First-principles data

Compound & Space group & Functional & Mean atomic volume [Å³/atom] & experimental value \\
\hline
Fe1 Ir1 Mg1 O6 & P$\bar{3}$1c & r²SCAN+U & 10.3 & - \\
NaLiSe & Pnma & r2SCAN & 19.5 & - \\
Ag1 La1 Se2 & P2$_{1}$/c & r²SCAN+rVV10 & 24.9 & - \\
Ag2 Cr1 O2 & P$\bar{3}$m1 & r²SCAN+U & 13.1 & - \\
Nd3 O7 Os1 & Cmcm & r2SCAN & 14.0 & - \\
SmBi2O4Br & P4/mmm & r2SCAN & 17.9 & volume 17.56 Å³/atom (diffraction) \\
In1 N1 & F$\bar{4}$3m & r2SCAN & 15.6 & In1 N1 (P63mc): volume 15.39 Å³/atom (diffraction) \\
Ba6 Fe8 S15 & I4/m & r2SCAN & 23.4 & volume 23.01 Å³/atom (diffraction) \\
Rb2 S4 Zn3 & Ibam & r2SCAN & 24.0 & - \\
inverse spinel MgGa2O4 & Imma & r2SCAN & 10.1 & - \\
Cl2 O1 Os1 & Immm & r²SCAN+rVV10 & 18.2 & - \\
Ir1 Na4 O4 & I4/m & r2SCAN & 13.2 & - \\
Cu2 Se2 Sn1 Te2 Zn1 & Fmm2 & r²SCAN+rVV10 & 25.4 & - \\
Cu1 Ge1 Mg1 O4 & Imma & r2SCAN & 10.4 & - \\
As1 Cr1 & P6$_{3}$/mmc & r2SCAN & 16.7 & As1 Cr1 (Pnma): volume 15.57 Å³/atom (diffraction) \\
Bi5 Gd3 O12 & I$\bar{4}$3m & r2SCAN & 17.0 & - \\
Al2 Cd1 Cl8 & Pc & r²SCAN+rVV10 & 26.2 & - \\
F4 K1 Sc1 & C2/m & r2SCAN & 16.7 & volume 16.71 Å³/atom (293 K, diffraction) \\
Cu2 O3 Si1 & Imm2 & r2SCAN & 11.1 & - \\
Hg-1223 (Ba$_{2}$Ca$_{2}$Cu$_{3}$HgO$_{8}$) & - & r2SCAN & 14.9 & - \\
C$_{3}$H$_{8}$ON$_{2}$ & Fdd2 & r²SCAN+rVV10 & 8.4 & volume 9.10 Å³/atom (180 K, diffraction) \\
Cu2CdGeTe2S2 & C2 & r2SCAN & 23.9 & - \\
Cd1 Cu2 Ge1 Se3 Te1 & Cm & r²SCAN+rVV10 & 24.0 & - \\
Mo2 S3 & P2$_{1}$/m & r2SCAN & 16.7 & volume 16.48 Å³/atom (diffraction) \\